Computed values

- ordered Ga$_{0.2}$Al$_{0.8}$N in I4/m, tetragonal, +1% [001] uniaxial strain: r²SCAN average transverse strain -0.285 %
- RbScO$_{2}$ in P6$_{3}$/mmc, hexagonal, external pressure of 6 GPa: HSE06 a-axis lattice constant 3.199 Å, cell length c 12.53 Å, density 4.858 g/cm3, nearest-neighbor distance averaged over all atoms 2.292 Å, shortest bond length from Sc to its first coordination sphere 2.133 Å, longest Sc–neighbour distance in the first coordination sphere 2.133 Å [measured: RbScO2 (β, P63/mmc) at ambient pressure: a = 3.25, c = 12.79 Å (X-ray diffraction)]
- VSi$_{2}$I$_{6}$ in C2/m, monoclinic: r2SCAN+rVV10 average distance from the Si site to its 6 nearest neighbors 2.940 Å
- ordered NbAs$_{0.125}$P$_{0.875}$ in Cmm2, orthorhombic, (010) in-plane biaxial strain of +1.6%: HSE06 computed band gap E$_{g}$ 0.00 eV
- TiAl$_{5}$ in C2/m, monoclinic: PBEsol (remark: without LO-TO splitting) maximum zone-center phonon frequency (no LO-TO splitting) 341 cm^-1
- Ti$_{2}$TaMoNb$_{2}$C$_{6}$ in C2, monoclinic: r2SCAN+SOC (remark: doubtful: the cell and its end members may not have kept one structure) mixing energy relative to TiTaNbC$_{3}$ and TiMoNbC$_{3}$ in the Imm2 structure -3.665 meV/atom
- Cd4As3P5 in P2: AM05 atomic volume 22.7 Å³/atom
- TiV$_{2}$Si$_{2}$C$_{5}$ in P3m1, trigonal: HSE06 formation energy from the elements -0.10 eV/atom
- Rb$_{2}$AsI$_{5}$ in I4mm, tetragonal: PBEsol CBM effective mass 0.51 m_e
- WRu$_{3}$ in P6$_{3}$/mmc, hexagonal: SevenNet-l3i5 (machine-learned potential) (remark: without LO-TO splitting) maximum zone-center phonon frequency (no LO-TO splitting) 219 cm^-1
- Zr3Ti2NbN6 in C2/m: SevenNet-0 (machine-learned potential) atomic volume 11.3 Å³/atom
- ordered Sc$_{0.25}$Ga$_{0.25}$Al$_{0.5}$N in Cmmm, orthorhombic, -1.5% [100] uniaxial strain: B1WC computed band gap E$_{g}$ 3.42 eV
- TaMoSi in P$\bar{6}$2m, hexagonal: HSE06 computed band gap E$_{g}$ 0.00 eV
- Sc3InN4 in Pm-3m: r²SCAN atomic volume 11.8 Å³/atom
- ordered Sr$_{0.5}$Ca$_{0.5}$Ag$_{2}$S$_{2}$ in C2/m, monoclinic: PBEsol lowest optical phonon frequency at Γ (imaginary shown as negative) 44.74 cm^-1
- ordered GaTe$_{0.5}$Se$_{0.5}$ in P4mm, tetragonal: MACE-MPA-0 (machine-learned potential) bulk modulus K 39 GPa
- Hf$_{3}$TiIn in Imm2, orthorhombic: N12 formation energy from the elements -0.07 eV/atom
- Cu2ZnSnS4 in I-4, +3% uniaxial strain along [001]: HSE06 a-axis lattice constant 5.392 Å, cell length c 11.20 Å, density 4.481 g/cm3, nearest-neighbor distance averaged over all atoms 2.352 Å, shortest bond length from Cu to its first coordination sphere 2.338 Å, longest Cu–neighbour distance in the first coordination sphere 2.341 Å [measured: unstrained Cu2ZnSnS4 (kesterite, I-4): a = 5.434, c = 10.868 Å (powder, X-ray diffraction); unstrained Cu2ZnSnS4 (tetragonal, I-4): density = 4.61 g/cm³]
- Ca$_{2}$Nb$_{2}$O$_{7}$ in Cmc2$_{1}$, orthorhombic: r2SCAN+rVV10 atomic volume 12.8 Å³/atom [measured: Ca2Nb2O7 (Pna21): volume = 12.73 Å³/atom (293 K, diffraction)]
- Mg$_{2}$PtPd in P4/mmm, tetragonal: HSE06 (remark: without LO-TO splitting) maximum zone-center phonon frequency (no LO-TO splitting) 320 cm^-1
- NaBrCl$_{2}$ in P6$_{3}$/mmc, hexagonal: PET-MAD-S 1.6 (machine-learned potential) formation energy from the elements -1.12 eV/atom
- TiW$_{2}$Mo$_{2}$C$_{5}$ in P3m1, trigonal: MACE-MPA-0 (machine-learned potential) formation energy from the elements -0.15 eV/atom
- ordered Mo$_{0.25}$W$_{0.75}$O$_{3}$ in Cm, monoclinic: PBEsol (remark: doubtful) orientationally averaged electronic relative permittivity ε$_{r}$,∞ 5.935, isotropically averaged refractive index n(λ → ∞) 2.436
- PbHg$_{4}$S$_{3}$Se$_{2}$ in C2/m, monoclinic: PBEsol computed band gap E$_{g}$ 0.00 eV
- ordered Cd$_{0.25}$Hg$_{0.25}$Zn$_{0.5}$S in P$\bar{4}$2m, tetragonal, [110], [001] shear strain component = +5.4%: HSE06 lowest optical phonon frequency at Γ (imaginary shown as negative) 44.53 cm^-1
- AlBN2 in Pmn21: PBEsol computed band gap E$_{g}$ 4.01 eV
- ordered Sc$_{0.5}$In$_{0.5}$ZrN$_{2}$ in Cmmm, orthorhombic: optB88-vdW mean density of states in a window of roughly ±0.2 eV centred on E$_{F}$ 0.252 states/eV per atom
- WNi$_{2}$ in Immm, orthorhombic: WC (remark: doubtful: it includes the strain energy of another functional's geometry) formation energy from the elements -0.10 eV/atom
- Cd2ZnTe3 in Cmc21: GW (G0W0@r2SCAN) computed band gap E$_{g}$ 1.79 eV
- CaBiS$_{2}$Br in C2/m, monoclinic: rev-vdW-DF2 lowest optical phonon frequency at Γ (imaginary shown as negative) 33.65 cm^-1, Tr(κ$_{L}$)/3 at 300 K 1.691 W/(m·K), isotopically pure lattice thermal conductivity κ$_{pure}$ at 300 K, averaged over x, y and z 1.699 W/(m·K)
- CsVP$_{2}$ in Fd$\bar{3}$m, cubic: r²SCAN formation energy from the elements -0.48 eV/atom
- Cd3Hg2Se3Te2 in Cm: PBEsol lowest optical phonon frequency at Γ (imaginary shown as negative) 20.46 cm^-1